First-principles data

## Cs2TlInF6 in Fm-3m
r²SCAN results
average surface energy of the equilibrium crystal shape: 0.21 J/m^2
proportion of the equilibrium particle surface occupied by the dominant facet type: 89 %
flatness of the crystal's equilibrium form: 1
elongation of the Wulff shape: 1
particle sphericity from the Wulff construction: 0.88
nanoparticle formation energy (size 5 nm): -2.735 eV/atom

## Na$_{9}$O$_{3}$(PO$_{4}$) in I4/m, tetragonal
r²SCAN results
V/N: 13.5 A^3/atom

## NaSr$_{4}$CuSb$_{2}$Te$_{2}$ in Pmmn, orthorhombic
r2SCAN+rVV10 results
heat of formation: -1.32 eV/atom

## ordered Ga$_{0.8}$Al$_{0.2}$N in Cmc2$_{1}$, orthorhombic
HSE06 results
computed lowest direct bandgap: 3.72 eV
computed SOC-corrected band gap: 3.71 eV
experiment: Ga0.8Al0.2N (alloy, P63mc): band gap 3.81 eV (film, photoluminescence peak); Ga0.8Al0.2N (alloy, wurtzite, P63mc): band gap 3.88 eV (film, 295 K, optical transmission)

## ZrVZn$_{4}$ in F$\bar{4}$3m, cubic, (100) facet
r²SCAN results
γ$_{surf}$: 1.76 J/m^2

## Na8Al6HSi6O26F in P1
r²SCAN results
heat of formation: -2.81 eV/atom

## Ir4Ga in I4/mmm
PBEsol results
net magnetization: 0.00 μB per atom

## Nb$_{3}$S$_{4}$ in P6$_{3}$/m, hexagonal
r²SCAN results
K$_{0}$: 94 GPa

## Ba$_{4}$Ni$_{2}$Ir$_{3}$In in P2/m, monoclinic
r²SCAN results
average surface energy of the equilibrium crystal shape: 0.40 J/m^2
proportion of the equilibrium particle surface occupied by the dominant facet type: 58 %
flatness of the crystal's equilibrium form: 3.1
elongation of the Wulff shape: 1.02
particle sphericity from the Wulff construction: 0.74
nanoparticle formation energy (size 5 nm): -0.077 eV/atom

## CaPd$_{3}$S$_{4}$ in Pm$\bar{3}$n, cubic
r²SCAN results
heat of formation: -0.93 eV/atom

## LiSr$_{3}$AlSb$_{2}$Se$_{2}$ in R3m, rhombohedral
r2SCAN+rVV10 results
K$_{0}$: 44 GPa

## TbFeSi in P4/nmm, tetragonal
r²SCAN results
heat of formation: -0.55 eV/atom